{"compound": "ZrSnO₄", "space_group": "Cmmm", "system": "1 + 1 superlattice", "method": "hybrid DFT (HSE06)", "directional harmonic mean hole mass ⟨1/mh*⟩⁻¹ [mₑ]": 1.633}
{"compound": "Sr6SnSiO2", "space_group": "P4/mmm", "system": "1 + 1 superlattice", "method": "hybrid DFT (HSE06)", "theoretical band-gap energy [eV]": 0.24}
{"compound": "Ni2In3", "space_group": "P-3m1", "method": "BLYP", "remark": "doubtful: it includes the strain energy of another functional's geometry", "ΔEf [eV per atom]": -0.04, "expt.": "formation enthalpy -104 kJ/mol (at 298 K)"}
{"compound": "Ca2CdZnSe2S2", "space_group": "Pm", "system": "2 + 2 superlattice", "method": "hybrid DFT (HSE06)", "theoretical band-gap energy [eV]": 2.65}
{"compound": "Ir₂SnGe", "space_group": "P3̄m1", "system": "2 + 2 superlattice", "method": "DFT (r2SCAN)", "theoretical band-gap energy [eV]": 0.00}
{"compound": "Gd₂NiZn₃", "space_group": "Pmm2", "method": "DFT (r2SCAN)", "remark": "doubtful: it includes the strain energy of another functional's geometry", "ΔEf [eV per atom]": -0.35}
{"compound": "TaRu", "space_group": "P4/nmm", "method": "revTPSS", "theoretical band-gap energy [eV]": 0.00}
{"compound": "Ca₂PtRhSi₂", "space_group": "P4̄m2", "system": "1 + 1 superlattice", "method": "SG4", "density of states within about 0.4 eV of the Fermi energy [states/eV per atom]": 0.522}
{"compound": "MgCdScN", "space_group": "P2/c", "system": "2 + 2 superlattice", "method": "PET-MAD-S 1.6 (machine-learned potential)", "bulk elastic modulus [GPa]": 67}
{"compound": "B2 rhodium aluminide", "space_group": "Pm3̄m", "method": "MACE-MPA-0 (machine-learned potential)", "volume [Å^3/atom]": 13.5}
{"compound": "V₄Pt", "space_group": "R3̄m", "method": "MS2", "density of states within about 0.4 eV of the Fermi energy [states/eV per atom]": 1.067}
{"compound": "ZnInAsS", "space_group": "R3m", "method": "DFT (r2SCAN)", "volume [Å^3/atom]": 24.3}
{"compound": "RbAlP", "space_group": "C2/m", "method": "DFT (PBEsol)", "me* [mₑ]": 0.42}
{"compound": "Gd₂VAsO₈", "space_group": "Pmma", "system": "2 + 2 superlattice", "method": "HISS", "remark": "doubtful", "me* [mₑ]": 2.56}
{"compound": "Ir₃Rh₃Sn₂", "space_group": "R3̄m", "system": "1 + 1 superlattice", "method": "PET-OMAD-S (machine-learned potential)", "ΔEf [eV per atom]": -0.13}
{"compound": "SrCaPt₄Sb₄", "space_group": "P4mm", "system": "1 + 1 superlattice", "method": "MS-PBEl", "remark": "doubtful: it includes the strain energy of another functional's geometry", "ΔEf [eV per atom]": -0.79}
{"compound": "CaYSeS", "space_group": "P4mm", "system": "2 + 2 superlattice", "method": "MACE-MPA-0 (machine-learned potential)", "bulk elastic modulus [GPa]": 67}
{"compound": "PdTeSe", "space_group": "P-3m1", "system": "4 + 4 superlattice", "method": "rVV10", "volume [Å^3/atom]": 23.6}
{"compound": "NpO2F2", "system": "sheet, two layers, parallel, O over F", "method": "HSE03", "theoretical band-gap energy [eV]": 3.20}
{"compound": "Ce2AgAuGe2", "space_group": "P3m1", "system": "1 + 1 superlattice", "method": "PET-OMat-S (machine-learned potential)", "volume [Å^3/atom]": 23.0}
{"compound": "FeCoPt₂Ni₂", "space_group": "P6̄m2", "system": "1 + 1 superlattice", "method": "WC", "magnetic moment per atom [μ_B/atom]": 1.13}
{"compound": "Rb₂MnBr₂Cl₂", "space_group": "Cmm2", "system": "2 + 2 superlattice", "method": "DD-r2SCANH", "remark": "not the ground state", "theoretical band-gap energy [eV]": 5.66}
{"compound": "MnVRh₂", "space_group": "P4/mmm", "system": "2 + 2 superlattice", "method": "hybrid DFT (HSE06)", "remark": "not the ground state", "density of states within about 0.4 eV of the Fermi energy [states/eV per atom]": 0.657, "electron spin polarization in an energy window around EF [%]": 9.46, "largest local spin magnetic moment μ_spin [μ_B]": 4.079}
{"compound": "Co₃Ru₃Al₅Ge", "space_group": "Cmm2", "system": "1 + 1 superlattice", "method": "AM05", "density of states within about 0.4 eV of the Fermi energy [states/eV per atom]": 0.536}
{"compound": "Sr3Ca3Sn2O", "space_group": "P-3m1", "system": "2 + 2 superlattice", "method": "MACE-MPA-0 (machine-learned potential)", "ΔEf [eV per atom]": -1.03}
{"compound": "TiNbW₂C₃", "space_group": "P2/m", "system": "2 + 2 superlattice", "method": "DFT (r2SCAN)", "density of states within about 0.4 eV of the Fermi energy [states/eV per atom]": 0.318}
{"compound": "gallium selenide (GaSe)", "system": "nanosheet, two layers, turned 180°, Se over Se", "method": "DFT-LDA", "theoretical band-gap energy [eV]": 1.60}
{"compound": "La2Au8InAg", "space_group": "P-4m2", "system": "1 + 1 superlattice", "method": "DFT (PBEsol)", "ΔEf [eV per atom]": -0.48}
{"compound": "TaNbNi₃", "space_group": "P4mm", "system": "1 + 1 superlattice", "method": "DFT (PBEsol)", "ΔEf [eV per atom]": -0.26}
{"compound": "B1 vanadium carbide", "method": "DFT-LDA", "ΔEf [eV per atom]": -0.52, "expt.": "formation enthalpy -24.35 kcal/mol, or -0.528 eV/atom (298 K, sample of questionable purity and stoichiometry, combustion calorimetry)"}
{"compound": "HfPdRuCu", "space_group": "P4/mmm", "system": "2 + 2 superlattice", "method": "DFT (r2SCAN)", "ΔEf [eV per atom]": -0.49}
{"compound": "PtPdCo₃", "space_group": "Imm2", "method": "DFT (PBEsol)", "density of states within about 0.4 eV of the Fermi energy [states/eV per atom]": 1.029, "electron spin polarization in an energy window around EF [%]": -55.76, "largest local spin magnetic moment μ_spin [μ_B]": 1.875}